Calculated properties

Crystal & Symmetry & Case & Theory & Result & observed \\
\hline
trigonal Cd$_2$SSe & P3m1 & - & PBE+D3 & energy of formation -0.68 eV/atom & - \\
rhombohedral AgBi$_2$ & R$\bar{3}$m & - & revPBE & theoretical band gap 0.00 eV & AgBi2 (phase not stated): band gap = 0 eV (a metal, no gap) \\
YScGaN3 & Imm2 & -1.5% biaxial strain in the (001) plane & PBEsol & lattice constant a 3.148 Å; lattice constant b 4.593 Å; lattice constant c 9.580 Å; density 5.889 g/cm³; mean distance to the nearest neighbour 2.180 Å; shortest distance from Y to its first shell of neighbours 2.288 Å & - \\
TiWRu2 & P4/mmm & - & MACE-MPA-0 (machine-learned potential) & lowest optical phonon at the zone centre (negative if imaginary) 98.92 cm⁻¹ & - \\
RuIr2Co & C2/m & - & MACE-MPA-0 (machine-learned potential) & shear modulus (Hill average) 191.7 GPa; Young's modulus (Hill average) 480.6 GPa & - \\
cubic titanium(IV) oxide & Fd$\bar{3}$m & [001] axis strained uniaxially by -0.8% & HSE06 & theoretical band gap 4.75 eV & unstrained TiO2 (anatase, I41/amd): band gap = 3.25 eV \\
tetragonal Al$_3$IrNiPt & P4mm & - & PBEsol & volume 13.2 Å³/atom & - \\
trigonal CdGeSb₂Te₅ & P3m1, trigonal & biaxially strained by -1% in the (0001) plane & rev-vdW-DF2 & energy relative to the unstrained cell 1.339 meV/atom; mean in-plane stress, positive in tension -0.712 GPa & - \\
rhombohedral CNTaTi & R3m & at p = 6 GPa & r²SCAN & density of states within about 0.2 eV of the Fermi level 0.319 states/eV per atom; mean Fermi velocity 6.898 10⁵ m/s & - \\
cubic FeH$_6$Pb$_2$ & Fm$\bar{3}$m & - & MACE-MPA-0 (machine-learned potential) & lowest optical phonon at the zone centre (negative if imaginary) 36.83 cm⁻¹ & - \\
trigonal C$_2$Si$_2$SnTa & P3m1 & - & PBE & density of states within about 0.2 eV of the Fermi level 0.531 states/eV per atom & - \\
trigonal sodium metagallate & P3m1 & lattice parameters set to CuGaO$_2$ values & LDA & mean distance to the nearest neighbour 1.833 Å; mean distance from the Na site to its 4 nearest neighbours 2.038 Å & - \\
2H-SiC & P63mc & - & optB88-vdW & volume 10.5 Å³/atom & volume = 10.34 Å³/atom (diffraction) \\
tetragonal Hf$_2$InKO$_6$ & P4/mmm & at p = 2.5 GPa & r²SCAN & theoretical band gap 0.53 eV & - \\
cubic AgF$_6$KV & F$\bar{4}$3m & - & PET-OMat-S (machine-learned potential) & bulk modulus 36 GPa & - \\
orthorhombic GeNi$_2$Si & Pmc2$_1$ & (010)-plane biaxial strain: +1% & PBEsol & longest distance from Ge to its first shell of neighbours 2.431 Å; strain normal to the (010) plane -1.133 % & - \\